| compound | symmetry | case | functional | remark | result | experiment |
|---|---|---|---|---|---|---|
| KNaMnH6 | I-4m2 | - | PBEsol | - | lattice constant a 5.433 Å; lattice constant c 7.682 Å; density 1.802 g/cm³; mean distance to the nearest neighbour 1.884 Å | - |
| MgAl2Se2Te2 | C2 | - | HSE06 | - | lattice constant a 8.368 Å; lattice constant b 11.19 Å; lattice constant c 5.952 Å; density 4.008 g/cm³; mean distance to the nearest neighbour 2.495 Å; β of the conventional cell 133.1 ° | - |
| Cu4Al | R-3m | - | PBEsol | - | lattice constant a 2.612 Å; lattice constant c 30.71 Å; density 7.716 g/cm³; mean distance to the nearest neighbour 2.531 Å; shortest distance from Cu to its first shell of neighbours 2.514 Å; longest distance from Cu to its first shell of neighbours 2.612 Å | - |
| tetragonal Ti$_{4}$Mn$_{3}$Rh | P4/mmm | -1.5% uniaxial deformation along [110] | r²SCAN | - | lattice constant a 2.976 Å; lattice constant c 12.06 Å; density 7.136 g/cm³; mean distance to the nearest neighbour 2.540 Å; shortest distance from Mn to its first shell of neighbours 2.503 Å; longest distance from Mn to its first shell of neighbours 2.611 Å | - |
| A15 V$_{3}$Sn | - | biaxially strained by -1.5% in the (111) plane | r²SCAN | - | lattice constant a 4.927 Å; density 7.546 g/cm³; mean distance to the nearest neighbour 2.538 Å; shortest distance from V to its first shell of neighbours 2.466 Å; longest distance from V to its first shell of neighbours 3.113 Å; strain normal to the (111) plane 2.471 % | unstrained V3Sn (Pm-3n): a = 4.96 Å (X-ray diffraction) |
| trigonal ordered Sb$_{2}$S$_{1.5}$SeTe$_{0.5}$ | P3m1 | - | HSE06+D3 | - | lattice constant a 3.974 Å; lattice constant c 19.66 Å; density 5.365 g/cm³; mean distance to the nearest neighbour 2.783 Å; shortest distance from S to its first shell of neighbours 2.658 Å; longest distance from S to its first shell of neighbours 2.882 Å | - |
| tetragonal Pb$_{2}$ZnGe$_{2}$O$_{7}$ | P-42$_{1}$m | at p = 3 GPa | r²SCAN | - | lattice constant a 8.126 Å; lattice constant c 5.350 Å; density 6.929 g/cm³; mean distance to the nearest neighbour 1.861 Å; shortest distance from O to its first shell of neighbours 1.723 Å; longest distance from O to its first shell of neighbours 1.942 Å | - |
| Mo2SnC | R3m | - | r²SCAN | - | lattice constant a 3.165 Å; lattice constant c 20.39 Å; density 9.087 g/cm³; mean distance to the nearest neighbour 2.331 Å | - |
| tetragonal Co$_{2}$PdGeSi$_{2}$ | P4/mmm | at p = 3 GPa | r²SCAN | - | lattice constant a 2.748 Å; lattice constant c 9.554 Å; density 8.128 g/cm³; mean distance to the nearest neighbour 2.434 Å; shortest distance from Pd to its first shell of neighbours 2.651 Å; longest distance from Pd to its first shell of neighbours 3.130 Å | - |
| orthorhombic ordered CaSe$_{0.25}$Te$_{0.75}$ | Cmmm | - | PBEsol | - | lattice constant a 8.772 Å; lattice constant b 12.39 Å; lattice constant c 4.379 Å; density 4.340 g/cm³; mean distance to the nearest neighbour 3.063 Å | - |
| triclinic C$_{5}$H$_{4}$N$_{2}$O$_{3}$Se$_{2}$ | P-1 | at p = 6 GPa | HSE06+D3 | - | lattice constant a 5.646 Å; lattice constant b 7.137 Å; lattice constant c 8.488 Å; density 3.181 g/cm³; mean distance to the nearest neighbour 1.246 Å; shortest distance from C to its first shell of neighbours 1.217 Å | - |
| trigonal KMgBiCl$_{6}$ | P312 | at p = 3 GPa | HSE06 | - | lattice constant a 6.716 Å; lattice constant c 6.170 Å; density 3.342 g/cm³; mean distance to the nearest neighbour 2.553 Å; mean distance from the K site to its 6 nearest neighbours 2.979 Å | - |
| rhombohedral Pb$_{4}$Sn$_{3}$S$_{7}$ | R3m | - | r²SCAN | - | lattice constant a 4.177 Å; lattice constant c 71.61 Å; density 6.490 g/cm³; mean distance to the nearest neighbour 2.942 Å | - |
| trigonal In$_{3}$Al$_{2}$BP$_{6}$ | P3m1 | - | r²SCAN | - | lattice constant a 3.926 Å; lattice constant c 19.42 Å; density 3.811 g/cm³; mean distance to the nearest neighbour 2.329 Å | - |
| rhombohedral CAl$_{4}$Cl$_{6}$O | R3m | at p = 2 GPa | HSE06+D3 | - | lattice constant a 12.11 Å; lattice constant c 6.786 Å; density 2.014 g/cm³; mean distance to the nearest neighbour 1.941 Å; shortest distance from O to its first shell of neighbours 1.133 Å; longest distance from O to its first shell of neighbours 1.133 Å | - |
| tetragonal NaGaTe2 | P-4m2, No. 115 | -1% biaxial strain in the (001) plane | HSE06 | - | lattice constant a 4.246 Å; lattice constant c 7.521 Å; density 4.261 g/cm³; mean distance to the nearest neighbour 2.742 Å; shortest distance from Te to its first shell of neighbours 2.639 Å; longest distance from Te to its first shell of neighbours 2.639 Å | - |
| RhPdO2 | R-3m | -0.8% uniaxial strain along [0001] | r²SCAN | - | lattice constant a 3.050 Å; lattice constant c 17.96 Å; density 8.306 g/cm³; mean distance to the nearest neighbour 1.998 Å; shortest distance from Pd to its first shell of neighbours 1.988 Å; longest distance from Pd to its first shell of neighbours 1.988 Å | unstrained RhPdO2 (R-3m): a = 3.021, c = 18.083 Å (powder X-ray diffraction) |
| CoNiCu3 | Cm | - | PBEsol | - | lattice constant a 10.60 Å; lattice constant b 3.519 Å; lattice constant c 10.27 Å; density 9.355 g/cm³; mean distance to the nearest neighbour 2.446 Å; β of the conventional cell 121.0 ° | - |
| eta-AuSn$_{4}$ | Ccce | +1.2% uniaxial deformation along [100] | r²SCAN | - | lattice constant a 6.570 Å; lattice constant b 11.96 Å; lattice constant c 6.521 Å; density 8.707 g/cm³; mean distance to the nearest neighbour 2.900 Å; shortest distance from Au to its first shell of neighbours 2.900 Å | AuSn4 (Ccce): a = 6.547, b = 11.757, c = 6.496 Å (X-ray diffraction, on the paper's own axes); unstrained AuSn4 (η, PtSn4 type, Aea2): density 9.2 g/cm³ |
| orthorhombic ordered Mo$_{0.75}$W$_{0.25}$Te$_{2}$ | Imm2 | -2.4% uniaxial deformation along [100] | r²SCAN+rVV10 | - | lattice constant a 3.461 Å; lattice constant b 28.55 Å; lattice constant c 6.174 Å; density 8.124 g/cm³; mean distance to the nearest neighbour 2.712 Å; shortest distance from W to its first shell of neighbours 2.715 Å | - |
| monoclinic Mn$_{3}$IrRhSe$_{8}$ | Cm | - | PBEsol | not the ground state | lattice constant a 12.45 Å; lattice constant b 7.197 Å; lattice constant c 6.405 Å; density 6.708 g/cm³; mean distance to the nearest neighbour 2.464 Å; β of the conventional cell 109.6 ° | - |
| rhombohedral In$_{3}$Al$_{4}$P$_{4}$As$_{3}$ | R3m | at p = 1.5 GPa | HSE06 | - | lattice constant a 4.023 Å; lattice constant c 69.48 Å; density 4.098 g/cm³; mean distance to the nearest neighbour 2.440 Å; shortest distance from P to its first shell of neighbours 2.361 Å; longest distance from P to its first shell of neighbours 2.538 Å | - |
| VSe2 | P-3m1 | no spin | rev-vdW-DF2 | - | lattice constant a 3.321 Å; lattice constant c 6.150 Å; density 5.904 g/cm³; mean distance to the nearest neighbour 2.481 Å | VSe2 (octahedral coordination, P-3m1): a = 3.359, c = 6.108 Å |
| trigonal TaW$_{3}$S$_{7}$Te | P3m1 | +1.5% uniaxial deformation along [11-20] | r²SCAN+D3(BJ) | - | lattice constant a 3.252 Å; lattice constant c 25.07 Å; density 7.772 g/cm³; mean distance to the nearest neighbour 2.445 Å; shortest distance from S to its first shell of neighbours 2.399 Å; longest distance from S to its first shell of neighbours 2.458 Å | - |
| CoNi3Cu2 | P3m1 | -1.2% uniaxial strain along [11-20] | PBEsol | - | lattice constant a 2.468 Å; lattice constant c 12.17 Å; density 9.444 g/cm³; mean distance to the nearest neighbour 2.435 Å; shortest distance from Co to its first shell of neighbours 2.431 Å; longest distance from Co to its first shell of neighbours 2.468 Å | - |
| trigonal Mg$_{3}$Hg$_{3}$Se$_{4}$Te$_{2}$ | P3m1 | - | r²SCAN | - | lattice constant a 4.406 Å; lattice constant c 21.45 Å; density 5.736 g/cm³; mean distance to the nearest neighbour 2.649 Å; shortest distance from Mg to its first shell of neighbours 2.570 Å; longest distance from Mg to its first shell of neighbours 2.803 Å | - |
| monoclinic CuNbO$_{3}$ | C2/m | +0.5% uniaxial deformation along [001] | r²SCAN | - | lattice constant a 9.528 Å; lattice constant b 8.533 Å; lattice constant c 6.783 Å; density 4.925 g/cm³; mean distance to the nearest neighbour 1.843 Å; shortest distance from Cu to its first shell of neighbours 1.799 Å | CuNbO3 (C2/m): a = 9.499, b = 8.439, c = 6.768 Å (powder X-ray diffraction, on the paper's own axes) |
| monoclinic Sn$_{2}$PtSe$_{6}$ | C2/m | biaxially strained by -2% in the (001) plane | r²SCAN+rVV10 | - | lattice constant a 13.45 Å; lattice constant b 3.723 Å; lattice constant c 8.958 Å; density 6.899 g/cm³; mean distance to the nearest neighbour 2.595 Å; shortest distance from Sn to its first shell of neighbours 2.684 Å | - |
| trigonal ordered Ga$_{0.875}$Al$_{0.125}$Te$_{0.125}$Se$_{0.875}$ | P3m1 | +1% uniaxial deformation along [1-100] | HSE06+D3 | - | lattice constant a 3.825 Å; lattice constant c 33.07 Å; density 4.767 g/cm³; mean distance to the nearest neighbour 2.469 Å; shortest distance from Te to its first shell of neighbours 2.594 Å; longest distance from Te to its first shell of neighbours 2.598 Å | - |
| monoclinic VNO$_{2}$F$_{6}$ | C2/m | - | r²SCAN+D3(BJ) | doubtful | lattice constant a 8.696 Å; lattice constant b 5.750 Å; lattice constant c 4.866 Å | - |
| monoclinic C$_{2}$As$_{2}$F$_{12}$N$_{2}$Te$_{4}$ | P2$_{1}$/c | at p = 2 GPa | HSE06+D3 | - | lattice constant a 6.399 Å; lattice constant b 10.18 Å; lattice constant c 12.66 Å; density 4.126 g/cm³; mean distance to the nearest neighbour 1.796 Å; shortest distance from N to its first shell of neighbours 1.153 Å | - |
| tetragonal AgCu$_{2}$VSe$_{4}$ | P-42m | - | PBEsol | - | lattice constant a 5.554 Å; lattice constant c 5.951 Å; density 5.443 g/cm³; mean distance to the nearest neighbour 2.389 Å | - |